Calculated properties

| Crystal | Space group | System | expt. | Theory | Remark | Result |
|---|---|---|---|---|---|---|
| LiNbO3-type zinc metatitanate | - | ε_[0001] = +3.6%, uniaxial | unstrained ZnTiO3 (R-3): band gap = 3.06 eV | HSE06 | - | calculated minimum vertical band gap 4.687 eV; E_strained − E_unstrained 8.266 meV per atom; longitudinal stress in uniaxial tension (+) or compression (−) 7.481 GPa |
| In₂Al₄P₃Sb₃ | P3m1 | biaxial ε_∥ = -1%, (0001) plane | - | SCAN0 | - | calculated minimum vertical band gap 1.073 eV |
| antipolar orthorhombic zirconium dioxide | - | biaxial ε_∥ = +0.8%, (001) plane | unstrained ZrO2 (monoclinic, P21/c): smallest direct gap = 5.3 eV (electron energy loss spectroscopy) | HSE06 | - | calculated minimum vertical band gap 5.508 eV |
| orthorhombic AgCNS | - | - | - | evGW0@r2SCAN | - | calculated minimum vertical band gap 4.054 eV |
| C₈H₆Se₂ | P2₁/c | pressurized to 4 GPa | - | B1WC | - | calculated minimum vertical band gap 3.297 eV |
| ordered SnTe₀.₁₂₅Se₀.₈₇₅ | Cm | - | - | HSE06 | - | calculated minimum vertical band gap 1.349 eV |
| ZrGeO4 | P4/nbm | +2% biaxial strain in the (001) plane, other dimensions held | - | DSH | - | calculated minimum vertical band gap 6.302 eV |
| La₆MoO₁₂ | R3̄ | - | - | GW (G₀W₀@HSE06) | - | calculated minimum vertical band gap 4.516 eV |
| Pb₂Mg₂SSe₃ | P4mm | pressurized to 6 GPa | - | M06-HF | - | calculated minimum vertical band gap 5.827 eV |
| sulphur | Cmcm | pressurized to 1.5 GPa | - | r2SCAN | - | calculated minimum vertical band gap 1.373 eV |
| CaS | P63/mmc | - | CaS (Fm-3m): smallest direct gap = 5.3 eV | HSE12s | - | calculated minimum vertical band gap 4.044 eV |
| C₁₈H₁₂N₄ | P1̄ | - | - | HSE06+D3 | - | calculated minimum vertical band gap 2.347 eV |
| Mo2SnS6 | P3m1 | - | - | TASK | - | calculated minimum vertical band gap 1.419 eV |
| γ-silicon nitride | - | ε_[110] = +1.6%, uniaxial | unstrained Si3N4 (c (cubic), Fd-3m): band gap = 4.8 eV | PBEsol+D3 | - | calculated minimum vertical band gap 3.045 eV |
| ScSiGeTaO₈ | I4̄m2 | +2.4% (001) biaxial strain, out-of-plane dimension fixed | - | r2SCAN+rVV10 | - | calculated minimum vertical band gap 4.294 eV |
| Te₂Se | R3m | biaxial ε_∥ = +2.4%, (0001) plane | - | GW (G₀W₀@r2SCAN) | - | calculated minimum vertical band gap 0.852 eV |
| LaYTa₂O₈ | C2 | - | - | HSE06@PBE | - | calculated minimum vertical band gap 6.110 eV |
| Be₈CoIrAl₂ | P4̄m2 | pressurized to 6 GPa | - | HSE06 | - | calculated minimum vertical band gap 0.923 eV; median of the optical transition energies 3.817 eV |
| Sr₂YBiO₂Te₃ | Cm | biaxial ε_∥ = -2.4%, (001) plane | - | HSE06 | - | calculated minimum vertical band gap 2.416 eV; E_strained − E_unstrained 8.563 meV per atom; avg. in-plane stress (+ = tension) -2.060 GPa |
| alpha-tetrafluoromethane | - | pressurized to 4 GPa | - | rVV10 | - | calculated minimum vertical band gap 9.605 eV |
| SiC₂N₄ | Pn3̄m | - | - | DD-PBE0 | doubtful: the step to a band edge, which was taken from another method's bands, may not hold here | calculated minimum vertical band gap 7.209 eV |
| KYSe2 | R-3m | - | - | evGW0@r2SCAN | - | calculated minimum vertical band gap 4.497 eV |
| tetragonal potassium niobium oxide | - | - | - | GW (G₀W₀@r2SCAN) | - | calculated minimum vertical band gap 3.922 eV |
| Rb₂SeCl₄Br₂ | I4/mmm | - | - | RS-DDH | - | calculated minimum vertical band gap 4.173 eV |